DFT results

PBEsol gives fcc metallic silver a Debye temperature from elastic wave velocities of 237.6 K. In the lab, it shows a Debye temperature of 215 K (representative value).
PBEsol predicts that CsF4Li3 (No. 221) has a Debye temperature from elastic wave velocities of 322.2 K.
LDA gives wurtzite BP (P63mc) a Debye temperature from elastic wave velocities of 1079 K. As measured, BP (F-43m) has a Debye temperature of 985 K.
PBEsol gives omega-phase titanium a Debye temperature from elastic wave velocities of 473.3 K. As measured, Ti (phase not stated) has a Debye temperature of 420 K (low temperature limit).
PBE predicts that Ge2TaTi (No. 166) has a Debye temperature from elastic wave velocities of 310.3 K.
LDA gives InN2Sc (No. 115) a Debye temperature from elastic wave velocities of 399.6 K.
LDA gives stishovite (silicon(IV) oxide) (No. 136) a Debye temperature from elastic wave velocities of 1192 K. As measured, SiO2 (P42/mnm) has a Debye temperature of 1217 K (stishovite, from elastic constants, from room-temperature mean sound velocity).
PBEsol gives C2Sc (No. 191) a Debye temperature from elastic wave velocities of 984.5 K.
PBEsol gives AlRu (No. 194) a Debye temperature from elastic wave velocities of 517.4 K.
PBEsol predicts that Ge3Si (P-4m2) (+3% uniaxial strain along [001]) has a Debye temperature from elastic wave velocities of 394.4 K.
PBEsol predicts that HfN2Ti (No. 187) has a Debye temperature from elastic wave velocities of 603.2 K.
PBEsol gives hcp Re (P63/mmc) a Debye temperature from elastic wave velocities of 401.6 K. In the lab, Re (P63/mmc) shows a Debye temperature of 429 K (0 K).
PBEsol gives Al4Ba (No. 69) a Debye temperature from elastic wave velocities of 350.6 K.
PBEsol gives GaInN3Sc (No. 156) a Debye temperature from elastic wave velocities of 584.8 K.
PBEsol predicts that AlAs2B (No. 115) has a Debye temperature from elastic wave velocities of 476.3 K.
PBEsol gives hcp hafnium metal a Debye temperature from elastic wave velocities of 241.1 K. Experimentally, it has a Debye temperature of 252 K (compiled low-temperature limit).
PBEsol gives fcc zirconium a Debye temperature from elastic wave velocities of 259.5 K. In the lab, Zr (phase not stated) shows a Debye temperature of 290 K (5 K, calorimetric).
PBEsol predicts that TaSiC2 (P-4m2) has a Debye temperature from elastic wave velocities of 394.7 K.
PBEsol predicts that TaW2 (No. 139) has a Debye temperature from elastic wave velocities of 345.6 K.
LDA predicts that NaCl-type lanthanum monosulphide has a Debye temperature from elastic wave velocities of 317.1 K. In the lab, it shows a Debye temperature of 276 K (calorimetric, low-temperature specific heat).
r2SCAN predicts that MoNb2 (No. 164) has a Debye temperature from elastic wave velocities of 319.0 K.
r2SCAN predicts that MoH2 (molybdenum dihydride) (No. 139) (using the TiH2 cell parameters) has a Debye temperature from elastic wave velocities of 602.6 K.
PBEsol predicts that ilmenite-type MgSnO3 (R-3) has a Debye temperature from elastic wave velocities of 553.8 K.
PBEsol gives CuS2Sb (No. 156) a Debye temperature from elastic wave velocities of 299.0 K.
PBEsol predicts that RbInSe2 (rubidium indium selenide) (No. 166) has a Debye temperature from elastic wave velocities of 208.2 K.
PBEsol predicts that AlN2Ta (No. 156) has a Debye temperature from elastic wave velocities of 437.0 K.
r2SCAN predicts that Al2CuTi (No. 187) has a Debye temperature from elastic wave velocities of 550.3 K.
PBEsol gives C2MoV (No. 164) a Debye temperature from elastic wave velocities of 813.1 K.
PBEsol predicts that BiLi6Sb (No. 59) ((2,2) superlattice) has a Debye temperature from elastic wave velocities of 302.2 K.
r2SCAN gives MoNbRhTi (No. 216) a Debye temperature from elastic wave velocities of 430.5 K.
PBEsol predicts that Bi2CaMg2 (No. 164) (pressurized to 2 GPa) has a Debye temperature from elastic wave velocities of 227.7 K.
PBEsol predicts that HfN2Zr (No. 123) has a Debye temperature from elastic wave velocities of 573.6 K.